formula & symmetry & system & functional & remark & result & experiment \\
\hline
hexagonal MoTe$_{2}$ & - & under 1.5 GPa & rev-vdW-DF2 & - & unit-cell parameter a 3.510 angstrom; unit-cell edge length c 13.76 angstrom; crystal density 7.944 g/cc; nearest-neighbor distance averaged over all atoms 2.723 angstrom; minimum first-shell distance around Te 2.723 angstrom; largest Te–ligand distance in the first coordination shell 2.723 angstrom & MoTe2 (2H, P63/mmc) at ambient pressure: a = 3.521, c = 13.966 Å (XRD); MoTe2 (P63/mmc) at ambient pressure: density = 7.7 g/cm³ \\
SnAg$_{2}$Cd & No. 216 & - & PBEsol & - & E$_{f}$ 0.08 eV atom⁻¹ & - \\
MnTiHg$_{2}$O$_{6}$ & No. 123 & - & PBE+U & doubtful & density of states within about 0.2 eV of the Fermi energy 0.312 states/eV per atom; spin polarization around the Fermi energy 18.20 % & - \\
L12 Pt3Ga & Pm-3m & - & PBE & - & crystal density 17.77 g/cc; nearest-neighbor distance averaged over all atoms 2.787 angstrom; unit-cell parameter a 3.941 angstrom; average distance from the Ga site to its 12 nearest neighbors 2.787 angstrom & a = 3.892 Å (γ', AuCu3 type) \\
TiCa$_{2}$SiO$_{6}$ & No. 123 & P4/mmm ordered phase, 33% dissimilar pairs & rigid-ion Morse (force field) & - & energy relative to the Fm$\bar{3}$m ordering 7.756 meV per atom & - \\
Si$_{4}$C$_{3}$Ge & No. 6 & - & PBEsol & - & density of states within about 0.2 eV of the Fermi energy 0.130 states/eV per atom & - \\
nitratine (NaNO$_{3}$) & - & ε$_{biax}$ = -0.75% in the (0001) plane & PBE & - & energy difference ΔE with respect to the unstrained lattice 0.435 meV per atom; mean in-plane stress (negative in compression) -0.454 GPa & - \\
Nb$_{2}$CGa MAX phase & No. 194 & - & r2SCAN & without LO-TO splitting & highest phonon wavenumber at q = 0 (without LO–TO splitting) 632 cm⁻¹ & - \\
BiGe$_{2}$SbS$_{5}$ & - & 2D form, ε$_{biax}$ = +2.25% in plane & PBE & doubtful & IP 5.78 eV & - \\
Bi$_{3}$Sb$_{3}$Se$_{2}$STe$_{6}$ & - & 2D form & PBE & - & unit-cell parameter a 7.385 angstrom; nearest-neighbor distance averaged over all atoms 2.963 angstrom; thickness excluding van der Waals radii 7.379 angstrom; minimum first-shell distance around S 2.717 angstrom; largest S–ligand distance in the first coordination shell 2.717 angstrom & - \\
AlScGa$_{2}$O$_{6}$ & No. 123 & - & PBE & - & E$_{f}$ -1.48 eV atom⁻¹ & - \\
ordered Ta$_{0.6}$Nb$_{0.4}$Ru & No. 123 & -3% (110) biaxial strain, out-of-plane dimension fixed & PBEsol & - & density of states within about 0.2 eV of the Fermi energy 0.986 states/eV per atom; mean in-plane stress (negative in compression) -19.60 GPa & - \\
YAl$_2$BN$_4$ & P3m1 & - & revTPSS & - & direction-averaged hole mass m$_{h}$ (harmonic mean) 0.674 m_0 & - \\
PdPtSi$_{2}$ & No. 26 & - & PBE & - & atomic volume 15.2 A^3/atom & - \\
ordered Hf$_{0.5}$Zr$_{0.5}$Ge$_{0.5}$Si$_{0.5}$O$_{4}$ & No. 2 & - & PET-MAD-S 1.6 (machine-learned potential) & - & Voigt–Reuss–Hill shear modulus 132.1 GPa; Young's modulus (Voigt–Reuss–Hill average) 335.3 GPa; Poisson's ratio (Voigt–Reuss–Hill average) 0.270; speed of sound (longitudinal, polycrystalline) 8.014 km s⁻¹; transverse elastic wave velocity in the polycrystal 4.501 km s⁻¹; elastic Debye temperature θ$_{D}$ 679.2 K & - \\
HfTeSe & No. 164 & - & PBE & - & density of states within about 0.4 eV of the Fermi energy 0.233 states/eV per atom & - \\
Cd$_{3}$SeTe$_{2}$ & No. 119 & under 4.5 GPa & PBEsol & - & unit-cell parameter a 4.394 angstrom; unit-cell edge length c 18.39 angstrom; crystal density 6.279 g/cc; nearest-neighbor distance averaged over all atoms 2.659 angstrom; minimum first-shell distance around Te 2.723 angstrom; largest Te–ligand distance in the first coordination shell 2.723 angstrom & - \\
K4P3Cl3 & Cm & - & rev-vdW-DF2 & doubtful: it relaxed to a cell whose proportions differ from the given one's by over 8% & calculated minimum direct band gap 1.476 eV & - \\
Hg$_{2}$CdSeTe$_{2}$ & No. 156 & sheared by +3.6% between the [1$\bar{1}$00] and [11$\bar{2}$0] axes & PBE & - & nearest-neighbor distance averaged over all atoms 2.786 angstrom; minimum first-shell distance around Hg 2.719 angstrom; largest Hg–ligand distance in the first coordination shell 2.861 angstrom & - \\
WHfS$_{5}$ & No. 107 & - & PET-MAD-S 1.6 (machine-learned potential) & - & softest optical mode frequency at q = 0 (negative if unstable) -70.29 cm⁻¹ & - \\
WO$_{2}$Cl$_{2}$ & No. 26 & under uniaxial strain of -3% in the [100] direction & LDA & doubtful & direction-averaged hole mass m$_{h}$ (harmonic mean) 1.576 m_0 & - \\
Ti4Ir7Co & C2/m & at 2.5 GPa & PBEsol & - & unit-cell parameter a 8.556 angstrom; b lattice parameter 5.083 angstrom; unit-cell edge length c 8.790 angstrom; crystal density 14.79 g/cc; nearest-neighbor distance averaged over all atoms 2.583 angstrom; minimum first-shell distance around Ir 2.390 angstrom & - \\
klockmannite CuSe & P63/mmc & -0.8% biaxial strain in the (0001) plane & PBEsol & - & unit-cell parameter a 3.929 angstrom; unit-cell edge length c 17.24 angstrom; crystal density 6.161 g/cc; nearest-neighbor distance averaged over all atoms 2.334 angstrom; minimum first-shell distance around Cu 2.268 angstrom; largest Cu–ligand distance in the first coordination shell 2.433 angstrom & unstrained CuSe (hexagonal, P63/mmc): a = 3.94, c = 17.26 Å; unstrained CuSe (klockmannite, P63/mmc): density = 6.122 g/cm³ (298 K, X-ray density) \\
CsVMo2O8 & P-3m1 & - & PBEsol & - & largest atomic spin magnetic moment 1.517 μ_B & - \\
AlGa$_{5}$N$_{6}$ & No. 157 & - & r2SCAN & - & static dielectric constant 9.6 & - \\
CoAg & Cmmm & - & PBE & - & density of states within about 0.2 eV of the Fermi energy 1.059 states/eV per atom; average Fermi velocity 3.304 10⁵ m/s; spin polarization around the Fermi energy -73.34 %; largest atomic spin magnetic moment 1.795 μ_B & - \\
Cu2Se & Pn-3m & - & PBEsol & - & atomic volume 22.6 A^3/atom & Cu2Se (F-43m): volume = 16.60 Å³/atom (diffraction) \\
SiGe & Pmna & -1% biaxial strain in the (001) plane & PET-MAD-S 1.6 (machine-learned potential) & - & atomic volume 21.2 A^3/atom & - \\
MnNiF4 & Cmmm & - & vdW-DF-C09 & - & net spin moment 0.50 μB per atom & - \\
AgRbBrI & No. 160 & - & PBE+D3 & - & calculated minimum direct band gap 2.172 eV & - \\
TmFe5Ge & Pnma & - & PBE & - & E$_{f}$ -0.13 eV atom⁻¹ & - \\
Pt2Mo-type Ni$_{2}$V & - & under 3 GPa & MEAM (force field) & doubtful: it relaxed to a cell whose proportions differ from the given one's by over 8% & atomic volume 12.0 A^3/atom & Ni2V (Immm) at ambient pressure: volume = 11.57 Å³/atom (diffraction) \\